Computed values

We ran DFT (PBEsol) on HfZrW2Mo2 [Imm2] (at 3 GPa) and found that its DOS near EF (about ±0.2 eV) is 0.476 states/eV per atom.

When the Pd-Ni compound Pd3Ni4 [R-3m] (no spin) is calculated with DFT-LDA (remark: doubtful), the DOS near EF (about ±0.4 eV) is 1.973 states/eV per atom.

We ran DFT (PBEsol) on Cs2FeCl4 (cesium iron chloride) [I4/mmm] and found that its calculated E_gap is 0.00 eV.

When CrReS6 (chromium rhenium sulfide) [P4/m] (at 20 GPa) is calculated with DFT (PBEsol), the a-axis length is 5.582 Å, the cell length c is 4.289 Å, the crystal density is 5.350 g cm⁻³, the mean NN distance is 2.071 Å, the shortest bond length from Re to its first coordination sphere is 2.145 Å and the d_max from Re to its first coordination shell is 2.256 Å.

When ordered Ge0.5Sn0.5N [R-3m] is calculated with rVV10 (remark: without LO-TO splitting), the ω_max(Γ) is 436 cm^-1.

We ran DFT (PBE) on Ir (-0.75% biaxial strain in the (111) plane) and found that its calculated E_gap is 0.00 eV. As measured, unstrained Ir (Fm-3m) has a band gap of 0 eV (a metal, no gap).

When RuNbO4 (ruthenium niobium oxide) [Cmmm] is calculated with PET-OMat-S (machine-learned potential), the cell volume per atom is 11.5 A^3/atom.

When Li2SO4 [Fddd] is calculated with DFT (PBE), the direction-averaged optical dielectric constant is 2.532 and the long-wavelength index of refraction (isotropic average) is 1.591. Experiment gives Li2SO4 (monoclinic) a refractive index of 1.465 (at 589 nm, anisotropic crystal).

When Li2VNbO6 (lithium vanadium niobium oxide) [P4/m] (on the lattice of Li2TaNbO6) is calculated with r2SCAN meta-GGA, the calculated direct band gap is 1.001 eV.

When ordered W0.5Mo0.5Se2 [P-6m2] (+3% biaxial strain in the (0001) plane) is calculated with PBE+D3(BJ), the a-axis length is 3.378 Å, the cell length c is 12.61 Å, the crystal density is 7.937 g cm⁻³, the mean NN distance is 2.552 Å, the shortest bond length from Mo to its first coordination sphere is 2.549 Å and the d_max from Mo to its first coordination shell is 2.549 Å.

We ran DFT (PBEsol) on Y2ScAlO6 (yttrium scandium aluminum oxide) [P-6m2] (+0.5% biaxial strain in the (0001) plane) and found that its a-axis length is 3.527 Å, its cell length c is 11.66 Å, its crystal density is 4.571 g cm⁻³, its mean NN distance is 2.009 Å, its shortest bond length from Sc to its first coordination sphere is 2.036 Å and its d_max from Sc to its first coordination shell is 2.051 Å.

When MnFe2CoNi8 [P4/mmm] is calculated with PET-OMat-S (machine-learned potential), the second-order elastic constant C44 is 132.4 GPa.

When Mg2SnSiN4 [Ama2] is calculated with DFT-LDA, the cell volume per atom is 12.0 A^3/atom.

We ran rSCAN on strontiofluorite (SrF2) (+2% biaxial strain in the (110) plane) (remark: doubtful; without LO-TO splitting) and found that its ω_max(Γ) is 285 cm^-1. As measured, unstrained SrF2 (fluorite, Fm-3m) has a highest zone-centre phonon of 383 cm⁻¹ (300 K).

We ran DFT (PBEsol) on ordered Ta0.375Nb0.625N [P3m1] (-2.4% biaxial strain in the (0001) plane, other dimensions held) and found that its DOS near EF (about ±0.4 eV) is 0.095 states/eV per atom, its strain energy is 35.11 meV/atom and its average in-plane stress (tensile positive) is -22.85 GPa.

When zinc-blende BP [F-43m] (+3% uniaxial strain along [111], other dimensions held) is calculated with HSE06@PBE, the calculated E_gap is 1.93 eV. As measured, unstrained BP (F-43m) has a band gap of 2.0 eV (298 K).

We ran DFT (PBEsol) on the Ru-Rh compound Ru2Rh [P-3m1] and found that its crystal density is 12.62 g cm⁻³, its mean NN distance is 2.622 Å, its a-axis length is 2.690 Å, its cell length c is 12.81 Å and its average Rh-site bond length (12 nearest neighbors) is 2.680 Å.

We ran DFT (PBEsol) on MnZnS2 [Cm] and found that its crystal density is 3.921 g cm⁻³, its mean NN distance is 2.306 Å, its a-axis length is 6.482 Å, its length of lattice vector b is 3.813 Å, its cell length c is 6.673 Å and its lattice angle β of the conventional cell is 108.7 deg.

When the Co-Ni compound CoNi3 [R-3m] (-1.5% uniaxial strain along [0001]) is calculated with DFT-LDA, the net spin moment is 0.83 μ_B/atom. When unstrained Co0.25Ni0.75 (alloy, Fm-3m) is measured, the saturation moment per atom is 0.89 μB.

When a two-dimensional crystal of AlS (aluminum sulfide) (on the lattice of AlSe) is calculated with DFT-LDA, the VBM depth below vacuum is 5.32 eV.

When SnGeSe2 [Pmn21] is calculated with r2SCAN+rVV10, the calculated E_gap is 0.81 eV.

We ran r2SCAN meta-GGA on ZrTi3Si2Ge2 [Pm] (+1.6% biaxial strain in the (010) plane, other dimensions held) and found that its DOS near EF (about ±0.2 eV) is 0.421 states/eV per atom, its strain energy is 7.992 meV/atom and its average in-plane stress (tensile positive) is 4.924 GPa.

We ran DFT (PBE) on PtCoB2 (platinum cobalt boride) [P21/m] (on the lattice of FeCoB2) and found that its DOS near EF (about ±0.2 eV) is 0.509 states/eV per atom.

When PbTi2SnO6 (lead titanium tin oxide) [P4/mmm] (at 4.5 GPa) is calculated with PBE+U, the calculated direct band gap is 1.552 eV.